InGaSe₂ (R3m, No. 160), free-standing 2D crystal, layer count 3 by PET-OMat-S+D3(BJ) (machine-learned potential) => cleavage energy E_cl 0.32 J m-2
ZrTiO₄ (Pc, No. 7) by DFT (LDA) => computed bandgap 2.88 eV [expt.: ZrTiO4 (alloy, Pbcn): band gap = 3.65 eV (diffuse reflectance at room temperature)]